First-principles data

* orthorhombic ordered Si0.375Ge0.625 [Pmm2, no. 25]: HSEsol theoretical energy gap 0.91 eV
* monoclinic ordered Cd0.5Zn0.5Se0.25S0.75 [C2, no. 5]: HISS theoretical energy gap 2.86 eV
* tetragonal ordered In0.5Ga0.5N [P-4m2, no. 115]: DFT (PBEsol) theoretical energy gap 0.29 eV; vs observed: In0.5Ga0.5N (alloy, wurtzite, P63mc): band gap 1.75 eV (film, 295 K, optical absorption)
* tetragonal V4WCr [P4/mmm, no. 123]: HSE06 hybrid DFT theoretical energy gap 0.00 eV
* TaNbPt10 [C2/m]: r²SCAN+SOC theoretical energy gap 0.00 eV
* monoclinic HfSnS3Se [Cm, no. 8], in the unit cell of HfPtS3Se: HSE06+D3(BJ) theoretical energy gap 0.86 eV
* tetragonal AuZn2AlTe4 [I-42m, no. 121], in the unit cell of AgZn2AlTe4: DFT (PBEsol) theoretical energy gap 0.69 eV
* orthorhombic MgGaAlO4 [Imma, no. 74]: HSE06 hybrid DFT theoretical energy gap 5.83 eV
* triclinic ordered NbOI0.5Br1.5 [P1, no. 1], +1% strain applied along the [010] axis: HSE06+D3(BJ) theoretical energy gap 1.73 eV
* hexagonal LaPdSi [P-6m2, no. 187], ε = +2.4% along [1-100], all other strain components zero: vdW-DF-cx (remark: doubtful: it relaxed to a cell whose proportions differ from the given one's by over 8%) theoretical energy gap 0.00 eV
* rhombohedral NaLuPoTe [R3m, no. 160], 1/1 superlattice: r2SCAN meta-GGA theoretical energy gap 1.44 eV
* rhombohedral BaCaAsBr [R-3m, no. 166]: HSE06 hybrid DFT theoretical energy gap 2.83 eV